Computed values

Crystal  Symmetry  System  experiment  Method  Cell volume per atom [Å^3/atom]
rhombohedral CuAg3Cl2Br2  R-3m  at 2 gigapascals  -  LDA  18.7
cubic Ag3LiCl4  P-43m  -  -  PBEsol+U  24.1
trigonal AlNbHfC  P-3m1  -1.5% uniaxial strain parallel to [0001]  -  r²SCAN  15.4
Cu  Fm-3m  -  volume 11.81 Å³/atom (diffraction)  MEAM (force field)  11.8